First-principles data

Compound  Space group  System  Theory  Remark  Work function Φ [eV]  experiment
TiNbO4  I-4m2  (100) surface, 7.9 Å film  HSE03  doubtful: this k-mesh is coarse for a metal  3.91  -
TaSn2S3Se3  -  sheet  r²SCAN  doubtful  5.51  -
WIrO4  P21/c  (001) surface, 5.2 Å film  GGA-PBE  -  5.75  -
CaAlSi  -  (11-20) film, about 10 Å thick (on the ordered crystal's own axes), with Mg for the outermost Ca  GGA-PBEsol  -  4.50  -
ReMo4  No. 12  (1 0 0) slab, slab thickness = 19.1 Å  GGA-PBEsol  -  4.18  -
fcc cobalt  -  (1 1 0) slab, slab thickness = 8.6 Å  LDA  -  3.94  Co (fcc, Fm-3m): work function 5 eV
silver chloride (AgCl)  -  thin (110)-oriented layer, thickness ≈ 10 Å, Au substituted for the outermost Ag  GGA-PBEsol  doubtful  5.81  -
HfSbCl  P3m1  sheet, 2 layers  PBE+D3(BJ)  doubtful  3.90  -
SnGeSb2Te5  No. 8  (0 1 0) slab, slab thickness = 9.3 Å  r²SCAN  -  4.76  -
PdIrGe2  No. 26  (0 1 0) slab, slab thickness = 6.2 Å  r²SCAN  -  4.39  -
MoW2Si6  No. 21  (0 0 1) slab, slab thickness = 6.6 Å  r2SCAN+D3(BJ)  -  4.25  -
ordered Ta0.5Nb0.5Sb  No. 44  (1 0 0) slab, slab thickness = 3.7 Å  GGA-PBEsol  -  4.82  -
Hf2CN  P-3m1  (10-10) surface, 5.5 Å film  GGA-PBE  -  3.39  -
W2TaN3  No. 187  (11-20) slab, slab thickness = 7.3 Å  r2SCAN+SOC  -  4.61  -
trigonal tellurium  -  (10-11) slab, slab thickness = 11.6 Å  PBE+D3(BJ)  -  5.15  Te (A8, P3121): work function 4.76 eV (photoelectric)
TiRuNiAl  P4mm  (110) surface, 8.6 Å film  r²SCAN  -  4.57  -
Pt2Mo  -  thin (001)-oriented layer, thickness: approx. 12 Å  GGA-PBEsol  -  5.57  -
FeNi3  -  thin (111)-oriented layer, thickness: approx. 8 Å  GGA-PBE  -  5.05  -
PdNb2S3Se3  Cm  sheet, 2 layers  PBE+D3(BJ)  doubtful  5.31  -
GaIrLi2  No. 216  (1 1 0) slab, slab thickness = 10.5 Å  GGA-PBEsol  -  3.90  -
Mo2NbS3Se3  No. 8  two-dimensional crystal, 1L  PBE+D3(BJ)  doubtful  5.42  -
NiRuGe4  No. 166  (11-20) slab, slab thickness = 4.1 Å  r²SCAN  -  4.55  -
rocksalt scandium antimonide  -  (0 0 1) slab, slab thickness = 8.8 Å  GGA-PBE  -  4.13  -
graphite (carbon)  No. 194  two-dimensional crystal, 2L  HSE  doubtful  4.29  C (P63/mmc): work function 4.8 eV (film, 7 layers, Kelvin probe force microscopy in ultra-high vacuum)
L12 PdNi3  -  (1 1 1) slab, slab thickness = 6.3 Å  WC  -  5.07  -
Heusler SnCo2V  -  (1 1 0) slab, slab thickness = 4.3 Å  PW91  -  4.59  -
WGeSi  No. 42  (0 1 0) slab, slab thickness = 14.0 Å  GGA-PBE  -  4.38  -
Ti2CN  No. 166  (11-20) slab, slab thickness = 7.5 Å  r²SCAN  -  3.51  -
vulcanite (copper monotelluride)  -  two-dimensional crystal, 2L  revPBE+D3(BJ)  -  4.30  -
RhMo  No. 187  (11-20) slab, slab thickness = 6.9 Å  GGA-PBEsol  -  4.32  -
tungsten digermanide (WGe2)  No. 139  (1 1 0) slab, slab thickness = 9.4 Å  RPBE  -  4.07  -
IrTiO4  No. 119  (1 0 0) slab, slab thickness = 3.9 Å  vdW-DF2  -  6.55  -